* GaAl3Sb4 in P-4m2, at 4 GPa: TPSS computed smallest direct gap 1.073 eV
* GaAlN2 in P3m1, +2% biaxial strain in the (0001) plane: HSE06@PBE computed smallest direct gap 3.890 eV
* cubic CaO$_{3}$Sn: AM05 computed smallest direct gap 2.564 eV
* C$_{6}$Si$_{5}$Sn in Cm: HSE06@PBE computed smallest direct gap 3.256 eV
* AsIn$_{2}$P in P$\bar{4}$m2, -2.4% equibiaxial strain in (001): r2SCAN computed smallest direct gap 0.551 eV
* Li$_{3}$Sb in Fm$\bar{3}$m: PBE computed smallest direct gap 2.268 eV [measured: Li3Sb (Fm-3m): smallest direct gap = 3.1 eV (film, optical)]
* Ta3NbO10 in Pm, -2.4% biaxial strain in the (001) plane: PBEsol computed smallest direct gap 2.907 eV
* CaHf$_{2}$O$_{6}$Pb in I$\bar{4}$2m: HSE06@PBE computed smallest direct gap 4.835 eV